Task: estimate the PBE+D3 result for gallium chloride (GaCl3) (space group C2/m).
Answer: cell length a 12.019 angstrom, b-axis lattice constant 6.903 angstrom, unit cell dimension c 7.032 angstrom and beta 125.63 deg

Task: estimate the optB86b-vdW result for Fe4O5 (space group Cmcm).
Answer: cell length a 2.804 angstrom, b-axis lattice constant 9.879 angstrom and unit cell dimension c 12.582 angstrom
In the lab, it shows a = 2.893, b = 9.807, c = 12.583 Å (X-ray powder diffraction, on the paper's own axes).

Q: What does PBE give for SrAuSi3 (space group I4mm)?
A: The cell length a is 4.457 angstrom and the unit cell dimension c is 9.943 angstrom.
As measured, it has a = 4.409, c = 9.947 Å.

Task: estimate the r²SCANh result for Th3P4-type La3Te4.
Answer: cell length a 9.701 angstrom
Measurements on it find a = 9.626 Å (cubic Th3P4 type, 300 K, powder XRD Rietveld).

Q: What does r²SCAN+D4 give for CsYZnSe3 (space group Cmcm)?
A: The cell length a is 4.139 angstrom, the b-axis lattice constant is 15.928 angstrom and the unit cell dimension c is 10.936 angstrom.
Measurements on CsYZnSe3 (Cmcm) find a = 4.141, b = 15.815, c = 10.928 Å (153 K, diffraction, on the paper's own axes).

Task: estimate the BEEF-vdW result for chalcopyrite cadmium tin diarsenide.
Answer: cell length a 6.269 angstrom and unit cell dimension c 12.268 angstrom
Measurements on it find a = 6.093 Å.

Task: estimate the PBE0 result for pyrochlore ytterbium dititanate.
Answer: cell length a 10.001 angstrom
Experimentally, it has a = 10.03 Å (cubic pyrochlore, 300 K, powder X-ray diffraction).

Q: What does revPBE+D3 give for Ga4SnSe7 (space group Pc) (remark: D3 may have made this false)?
A: The cell length a is 7.572 angstrom, the b-axis lattice constant is 6.607 angstrom, the unit cell dimension c is 12.933 angstrom and the beta is 106.74 deg.
In the lab, it shows a = 7.577, b = 6.666, c = 13.023 Å (293 K, X-ray diffraction, on the paper's own axes).

Task: estimate the rVV10 result for NiO (space group Fm-3m).
Answer: cell length a 4.224 angstrom
In the lab, NiO (Fm-3m) shows a = 4.177 Å (fcc).

Task: estimate the r2SCAN result for CsSmCdSe3 (space group Cmcm).
Answer: cell length a 4.338 angstrom, b-axis lattice constant 16.113 angstrom and unit cell dimension c 11.310 angstrom
Experiment gives it a = 4.3, b = 15.779, c = 11.201 Å (153 K, diffraction, on the paper's own axes).

Task: estimate the revPBE result for h-lutetium manganite (space group P63cm).
Answer: cell length a 6.105 angstrom and unit cell dimension c 11.524 angstrom
Experiment gives LuMnO3 (P63cm) a = 6.046, c = 11.407 Å (diffraction).

Q: What does optB86b-vdW give for Fe2P-type Pt2Ge (space group P-62m)?
A: The cell length a is 6.796 angstrom and the unit cell dimension c is 3.497 angstrom.
Experimentally, it has a = 6.68, c = 3.53 Å (Fe2P type).

Task: estimate the MS2 result for KSbSe2 (space group P-1) (remark: it relaxed far from the starting structure).
Answer: cell length a 6.561 angstrom, b-axis lattice constant 6.530 angstrom, unit cell dimension c 12.393 angstrom, interaxial angle alpha 90.55 deg, beta 97.92 deg and interaxial angle gamma 90.44 deg

Q: What does BLYP give for PbBiO2Cl (space group Cmcm)?
A: The cell length a is 5.809 angstrom, the b-axis lattice constant is 13.203 angstrom and the unit cell dimension c is 5.738 angstrom.
In experiments on it, a = 5.627, b = 12.425, c = 5.575 Å (diffraction, on the paper's own axes).

Q: What does vdW-DF-cx give for perovskite rubidium cobalt trifluoride?
A: The cell length a is 4.109 angstrom.
When it is measured, a = 4.127 Å.

Task: estimate the optB88-vdW result for tetraberyllium boride (Be4B) (space group P4/nmm).
Answer: cell length a 3.342 angstrom and unit cell dimension c 6.995 angstrom
As measured, Be4B (P4/nmm) has a = 3.365, c = 7.05 Å (tetragonal).

Q: What does LDA give for Nb5Ge3 (space group I4/mcm)?
A: The cell length a is 10.053 angstrom and the unit cell dimension c is 5.061 angstrom.
Measurements on Nb5Ge3 (I4/mcm) find a = 10.14, c = 5.15 Å (W5Si3 type).

Task: estimate the SCAN result for hcp Dy (space group P63/mmc).
Answer: cell length a 3.587 angstrom and unit cell dimension c 5.567 angstrom
Experiment gives it a = 3.59 Å (hexagonal).

Task: estimate the B3LYP result for zircon-type cerium(III) vanadate.
Answer: cell length a 7.462 angstrom and unit cell dimension c 6.543 angstrom
As measured, CeVO4 (I41/amd) has a = 7.377, c = 6.485 Å (zircon, powder x-ray diffraction).

Task: estimate the MS2 result for orthorhombic perovskite scandium orthoaluminate.
Answer: cell length a 5.221 angstrom, b-axis lattice constant 7.201 angstrom and unit cell dimension c 4.927 angstrom
Measurements on it find a = 5.231, b = 7.2, c = 4.936 Å (293 K, diffraction, on the paper's own axes).

Q: What does revPBE give for hexagonal yttrium manganate (space group P63cm)?
A: The cell length a is 6.199 angstrom and the unit cell dimension c is 11.556 angstrom.
In the lab, it shows a = 6.148, c = 11.44 Å (hexagonal).

Task: estimate the HSE06+D3 result for uranium trisilicide (USi3) (space group Pm-3m).
Answer: cell length a 3.946 angstrom
As measured, it has a = 4.04 Å (AuCu3 type, given as U-U distance).

Task: estimate the PBEsol result for Au2HfAl (space group Fm-3m).
Answer: cell length a 6.541 angstrom
When Au2HfAl (Fm-3m) is measured, a = 6.55 Å (Cu2AlMn type, from two-phase alloy of this nominal composition, X-ray powder diffraction).

Q: What does r²SCAN+D4 give for ZrO2 (space group P42/nmc)?
A: The cell length a is 3.595 angstrom and the unit cell dimension c is 5.212 angstrom.
As measured, it has a = 5.11 Å (tetragonal, face-centred fluorite-type cell).

Task: estimate the PBE+D3 result for C14 HfMn2 (space group P63/mmc).
Answer: cell length a 4.858 angstrom and unit cell dimension c 8.078 angstrom
When it is measured, a = 5.007, c = 8.237 Å (MgZn2 type (C14)).

Task: estimate the r2SCAN result for erbium monosilicide (ErSi) (space group Cmcm).
Answer: cell length a 4.221 angstrom, b-axis lattice constant 10.402 angstrom and unit cell dimension c 3.795 angstrom
When ErSi (Cmcm) is measured, a = 4.19, b = 10.35, c = 3.78 Å (diffraction, on the paper's own axes).

Q: What does PBE give for cubic sodium chlorate?
A: The cell length a is 6.711 angstrom.
When NaClO3 (P213) is measured, a = 6.58 Å (G0_1 (NaClO3 type), diffraction).

Q: What does r²SCAN0 give for rocksalt niobium(III) nitride?
A: The cell length a is 4.379 angstrom.
In the lab, NbN (Fm-3m) shows a = 4.389 Å (powder).

Task: estimate the RPBE result for zircon-type thulium(III) phosphate.
Answer: cell length a 6.978 angstrom and unit cell dimension c 6.023 angstrom
In the lab, it shows a = 6.83, c = 5.98 Å (xenotime, single crystal, single-crystal X-ray diffraction).

Q: What does revPBE give for pyrite-type silicon diarsenide (space group Pa-3)?
A: The cell length a is 6.133 angstrom.
When it is measured, a = 6.023 Å (diffraction).

Q: What does PBE0 give for NaYbS2 (space group R-3m)?
A: The cell length a is 3.922 angstrom and the unit cell dimension c is 19.823 angstrom.
Experiment gives NaYbS2 (R-3m) a = 3.904 Å (tabulated as the in-plane octahedron edge).

Task: estimate the r²SCAN+D4 result for Li2MoO3(TeO3) (space group P21/c).
Answer: cell length a 5.361 angstrom, b-axis lattice constant 12.973 angstrom, unit cell dimension c 8.399 angstrom and beta 124.57 deg